First-principles data

HSE06@PBE predicts that BeZnSeTe in R3m (-2% biaxial strain in the (0001) plane) has a calculated smallest direct gap of 2.403 eV.
DFT-PBEsol gives hexagonal Hf<sub>3</sub>ZrN<sub>4</sub> in #187 a bulk modulus of 276 GPa.
DFT (r2SCAN) predicts that cubic Na<sub>2</sub>Te in #225 has a volume of 32.0 Å³ per atom. As measured, Na2Te (Fm-3m) has a volume of 32.60 Å³/atom (diffraction).
MACE-MPA-0 (machine-learned potential) gives LaAl2Ge2 in P-3m1 (-1% uniaxial strain along [0001]) an energy relative to the unstrained cell of 0.432 meV/atom and a uniaxial stress, positive in tension of -0.621 GPa.